Calculated properties

According to GGA-PBE, LiCdPO4 [I-4] (-0.8% biaxial strain in the (110) plane) has a lowest Γ-point phonon frequency excluding acoustic modes (imaginary reported as negative) of 130.8 cm^-1, a mean electronic dielectric constant ε∞ of 2.783 and a polarization-averaged long-wavelength refractive index of 1.668.

At the AM05 level, In2NP [#156] shows a volume of 21 A^3/atom.

According to GW (G₀W₀@PBE), cuprite-type disilver oxide has a calculated band gap Eg of 1.0 eV. In experiments on it, the band gap is 1.35 eV (approximate).

According to SCAN, Al3PAs2 [I-4m2] (+1.2% uniaxial strain along [001]) has a volume of 22 A^3/atom.

At the r²SCAN level, rock-salt CrN [Fm-3m] (-2% uniaxial strain along [111]) (remark: not the ground state) shows a mean Fermi velocity ⟨vF⟩ of 2.559 10⁵ m/s, a spin polarization near the Fermi level of 74.82 % and a maximum spin magnetic moment on a single atom of 2.847 Bohr magnetons. When unstrained CrN (Fm-3m) is measured, the ordered moment is 2.4 μB (for Cr, in the orthorhombic phase below the Néel point, by neutron diffraction).

At the DFT-LDA level, Ni3CuAl4 [#123] (remark: doubtful: it includes the strain energy of another functional's geometry) shows a ΔEf of -0.6 eV/atom.

At the r²SCAN level, Rb3Sb2Cl9 [P321] (on the lattice of Cs3Sb2Cl9) shows a hole effective mass (harmonic mean over directions) of 0.791 mₑ.

According to PET-MAD-S 1.6 (machine-learned potential), B2 RuAl [Pm-3m] (-1.6% uniaxial strain along [001]) has a volume of 13 A^3/atom. Measurements on unstrained RuAl (Pm-3m) find a volume of 13.39 Å³/atom (diffraction).

At the GGA-PBE level, CuAg7O4 [#166] (+2% isotropic strain within the (10-10) plane) shows a c of 15.41 Å, a density of 6.836 g/cc, an average nearest-neighbor distance ⟨dNN⟩ of 2.026 Å, a shortest Ag–X distance (X in the first shell) of 2.061 Å, a maximum first-shell bond length around silver of 2.139 Å and a strain perpendicular to the (10-10) plane of -3.545 %.

At the MACE-MPA-0+D3(BJ) (machine-learned potential) level, CdI2-type stannic selenide shows a volume of 26 A^3/atom. In the lab, it shows a volume of 25.64 Å³/atom (diffraction).

At the PET-OMat-S (machine-learned potential) level, In3V2As3 [R32] shows a ΔEf of 0.2 eV/atom.

According to PBE+D3(BJ), Mg2CdCl6 [#12] (remark: without LO-TO splitting) has a highest phonon wavenumber at q = 0 (without LO–TO splitting) of 348 cm^-1.

According to GFN1-xTB (tight binding), GeSi5C6 [#157] (+0.5% isotropic strain within the (10-10) plane) has a calculated band gap Eg of 2.8 eV.

According to r2SCAN+rVV10, Re2S4Cl5 [P1] has a calculated band gap Eg of 1.0 eV.

According to GGA-PBEsol, Sc6CoTe2 [#189] (ε_[0001] = -1.5%, uniaxial) has a volume of 21 A^3/atom.

According to GGA-PBE, zirconium(III) nitride [#187] has a volume of 12 A^3/atom. When ZrN (Fm-3m) is measured, the volume is 11.99 Å³/atom (diffraction).